DFT results

We ran PBE+D3(BJ) on GaPO$_4$ [I-4] and found that its volume is 14.6 Å³ per atom. Experiment gives GaPO4 (P3121) a volume of 12.60 Å³/atom (173 K, diffraction).
When rhombohedral SnGeSc2Te5 [#160] is calculated with rev-vdW-DF2, the volume is 30.0 Å³ per atom.
When Mo$_4$S$_5$Te$_3$ [Pm] is calculated with vdW-DF-cx, the volume is 20.5 Å³ per atom.
When Sc2SeTe2 [R-3m] is calculated with rev-vdW-DF2, the volume is 26.9 Å³ per atom.
When SnSi5Ge5C [Cm] is calculated with revPBE, the volume is 21.5 Å³ per atom.
When Ni$_2$RuMo$_3$Si$_3$ [P3m1] (under biaxial strain of +1% in the (0001) plane) is calculated with SevenNet-l3i5 (machine-learned potential), the volume is 15.0 Å³ per atom.
We ran GFN1-xTB (tight binding) on SiGe [Imm2] and found that its volume is 23.2 Å³ per atom.
When Bi$_2$Sb$_2$SeTe$_5$ [Cm] is calculated with LDA, the volume is 30.8 Å³ per atom.